DFT results

compound & symmetry & case & functional & remark & result & experimental value \\
\hline
Mn₆Fe₇ intermetallic & C2/m, #12 & - & r²SCAN & - & shear modulus of elasticity 56 GPa; elastic modulus (E) 143 GPa & - \\
zirconium nickel carbide (Zr₃Ni₃C) & Fd3̄m, #227 & - & r²SCAN & - & shear modulus of elasticity 85 GPa; elastic modulus (E) 220 GPa & - \\
lanthanum manganese silicide (LaMn₂Si₂) & I4/mmm, #139 & - & GGA-PBEsol & the magnetic order is undecided & largest atomic magnetic moment 1.75 μ_B; net magnetization 0.00 T; abs((N_↑ − N_↓)/(N_↑ + N_↓)) at EF 0.00 %; energetic preference for ferromagnetism over the lowest-lying alternative ordering -3 meV per magnetic atom & ordered moment 2.4 μB (for Mn, roughly, the total moment in a canted structure, at 2 K, by neutron diffraction), net moment 0.688 μB/atom (give or take 0.08, the ferromagnetic component of a canted order, at 3 K, by neutron diffraction, on a powder) \\
tantalum silicide (Ta₂Si) & I4/mcm, #140 & (101) slab & the study of a molecule's splitting in DFT (r2SCAN, on a path from the gas that only a learned potential relaxed) & on (101) & energy barrier for dissociating gaseous H₂ on the surface (r²SCAN) 0 eV & - \\
NbO₄Sb & P1̄, #2 & - & G0W0 with the Bethe-Salpeter equation (from r2SCAN) & - & calculated Eg^opt (G0W0+BSE) 3.63 eV; lowest zero-momentum exciton energy EX (G0W0/BSE) 3.67 eV; calculated exciton binding energy Eb accounted for in the optical band gap 0.37 eV & NbO4Sb (Pna21): band gap 3.1 eV (powder, diffuse reflectance) \\
barium zinc oxide (BaZn₂O₃) & Pna2₁, #33 & - & HSE & - & calculated band-gap energy 3.57 eV & - \\
Sr7Bi16HgO48 & P-31m & - & HSE & - & net spin moment 0.00 μB/atom & - \\
aluminum vanadium tungsten oxide (AlVW₂O₈) & P2/c, #13 & - & r2SCAN+U & - & ΔEf -2.46 eV atom⁻¹ & - \\
Gd2BiO2 & I4/mmm & face: (0 0 1) & r²SCAN & - & (001) surface energy (lowest-energy termination) 0.94 J/m2; work function of the most stable (001) termination 4.73 eV & - \\
Ca6Si2O & P21/c & - & HSE & - & calculated minimum vertical gap between the valence and conduction bands 1.15 eV & - \\
CdHgSeTe & R3m, #160 & Hgᵢ center & a hydrogen-like model (on r2SCAN+rVV10's band mass) & a hydrogen-like estimate & donor ionisation energy EC − ED calculated with HSE06 0.00 eV; deepest defect transition level measured from the nearer of the VBM and CBM (HSE06) 0.02 eV & - \\
perovskite LaLuO₃ & - & - & HSE & - & calculated band-gap energy 6.37 eV & optical gap 5.6 eV (perovskite) \\
magnesium ruthenium antimonide (MgRuSb) & F4̄3m, #216 & (210) slab & r2SCAN+rVV10 & - & WF 3.90 eV & - \\
SbSc₃Se₂ & C2/c, #15 & - & GGA-PBEsol & - & shear modulus of elasticity 45 GPa; elastic modulus (E) 114 GPa & - \\
Y3Cu4Si4 & Immm & (121) surface & r²SCAN & - & r2SCAN-calculated hydrogen adsorption energy ΔE_H -0.51 eV; ΔE_ads(CH₃) at the r²SCAN level 0.16 eV; difference in adsorption energy (H minus CH₃) at the r2SCAN level -0.68 eV & - \\
Ba₂Rh₂In intermetallic & C2/c, #15 & - & r2SCAN+rVV10 & - & calculated density 7.50 g/cm³; signed distance to the hull of all other phases (positive above) -23 meV per atom; cohesive energy 4.16 eV atom⁻¹; density of states at the Fermi energy 0.50 per eV per atom & - \\